Calculated properties

Within SevenNet-l3i5 (machine-learned potential), AgCuK4P2 (#12) ((100)-plane biaxial strain: +0.5%) is found to have an average volume per atom of 28.1 Å^3/atom.

Within DFT (PBE), Zn2SeTe (R3m) (remark: doubtful: it includes the strain energy of another functional's geometry) is found to have a relative energy vs. the P-4m2 polymorph of 4.26 meV atom⁻¹.

Within PBE0@PBE, Zn2Cd3MgTe6 (#156) ((0001)-plane biaxial strain: -2%) is found to have a calculated band gap of 2.39 eV.

Within GLLB-SC, GeSiN2O (#4) is found to have a calculated smallest valence-to-conduction band gap at the same k-point of 6.175 eV.

CrTaTe4 (P2/m) (+1% uniaxial strain along [010]) was studied in DFT (LDA), where its density of electronic states g(E) within roughly 0.2 eV on either side of the Fermi level equals 0.445 states/eV per atom, its spin polarization near the Fermi level equals 1.67 % and its largest local magnetic moment (spin contribution) equals 2.690 Bohr magnetons.

Within r2SCAN+rVV10, rutile-type cobalt difluoride ((001)-plane biaxial strain: -2.4%) is found to have a largest local magnetic moment (spin contribution) of 2.739 Bohr magnetons. In experiments on unstrained CoF2 (rutile, P42/mnm), the ordered moment is 2.57 μB (powder, for Co, neutron diffraction).

Within DFT (r2SCAN), MoPAs (#8) (+2.4% uniaxial strain parallel to [100]) is found to have a unit-cell edge length a of 9.010 Å, a lattice parameter b of 3.238 Å, a c lattice constant of 7.635 Å, a density of 6.965 g/cm³, an average nearest-neighbor distance of 2.475 Å and a shortest Mo nearest-neighbour distance of 2.482 Å.

Within PET-OMat-S (machine-learned potential), Ni9CoFeMn (#38) (remark: without LO-TO splitting) is found to have a highest Γ-point phonon frequency of 285 cm⁻¹.

Within DFT (LDA), ordered Sn0.5Si0.5Se2 (#5) (remark: without LO-TO splitting) is found to have a highest Γ-point phonon frequency of 442 cm⁻¹.

ZnCd2Te3 (#8) (Cm configuration) was studied in bond-order (force field), where its transverse wave speed cT in a polycrystalline solid equals 1.776 km/s and its Debye temperature from elastic wave velocities equals 186.8 K.

Within DFT (LDA), V2Te3 (#148) ((0001)-plane biaxial strain: -2%) is found to have a density of electronic states g(E) within roughly 0.2 eV on either side of the Fermi level of 1.212 states/eV per atom, a spin polarization near the Fermi level of 68.35 % and a largest local magnetic moment (spin contribution) of 1.778 Bohr magnetons.

Ta2ZrMoC2 (P3m1) (on the lattice of Ta2VMoC2) was studied in SCAN, where its calculated band gap equals 0.00 eV.